When orthorhombic PbMg₄Se₅ in #44 is calculated with DFT-LDA, the volume is 27.4 Å³/atom. When rock-salt AgCl is calculated with WC+SOC, the calculated minimum direct band gap is 3.009 eV. As measured, AgCl (Fm-3m) has a smallest direct gap of 5.15 eV. When cubic MoAg₆ in #225 (-1.5% uniaxial deformation along [111], cell otherwise fixed) is calculated with GGA-PBEsol, the nearest-neighbor distance averaged over all atoms is 2.818 angstrom, the shortest Ag–X distance (X in the first shell) is 2.818 angstrom and the first-shell Ag bond distance (max.) is 2.846 angstrom. When Ti2PdNiSi4 in Pm (at 1.5 GPa) is calculated with GGA-PBEsol, the volume is 13.7 Å³/atom. When Mg7ZnO8 in P2/m (+1.2% shear strain between [100] and [010]) is calculated with GGA-PBEsol, the calculated VBM–CBM gap is 3.74 eV. We ran GGA-PBEsol on MoAl2 in I4/mmm (remark: without LO-TO splitting) and found that its highest optical phonon frequency at Γ is 318 cm-1. When tetragonal MoSnS₄ in #115 is calculated with MACE-MPA-0 (machine-learned potential) (remark: doubtful; without LO-TO splitting), the highest optical phonon frequency at Γ is 283 cm-1. We ran HSE on orthorhombic HfTi₃O₈ in #65 ((001)-plane biaxial strain: -1%) and found that its calculated minimum direct band gap is 3.701 eV. We ran PET-OMat-S (machine-learned potential) on AuCu3-type ScIn₃ in #221 (uniaxial strain ε = -2.4% along [111]) and found that its elastic strain energy is 2.402 meV atom⁻¹ and its uniaxial tensile stress (negative in compression) is -1.409 GPa. We ran PBEsol+D3 on a sheet of Bi2InSbSe6 (remark: doubtful) and found that its valence band maximum below the vacuum level is 5.54 eV. When hexagonal YNbSe₄ in #187 is calculated with PBE+D3(BJ), the volume is 23.9 Å³/atom. We ran PET-OMat-S (machine-learned potential) on cuprite Cu₂O and found that its volume is 13.1 Å³/atom. Measurements on Cu2O (Pn-3m) find a volume of 12.97 Å³/atom (diffraction). When YInGa2Al2P6 in Cm is calculated with GGA-PBEsol, the volume is 22.6 Å³/atom. We ran GGA-PBE on MgZnTe2 in P3m1 (+2% biaxial strain in the (0001) plane, other dimensions held) and found that its nearest-neighbor distance averaged over all atoms is 2.747 angstrom, its shortest Zn–X distance (X in the first shell) is 2.704 angstrom and its first-shell Zn bond distance (max.) is 2.767 angstrom. We ran PET-MAD-S 1.6 (machine-learned potential) on Li2AuBi in F-43m and found that its minimum optical phonon frequency ω_min at the Γ point (imaginary modes negative) is 76.46 cm-1. When SnPb2CGe2 in I-4m2 is calculated with GGA-PBEsol, the E_f is 0.71 eV/atom.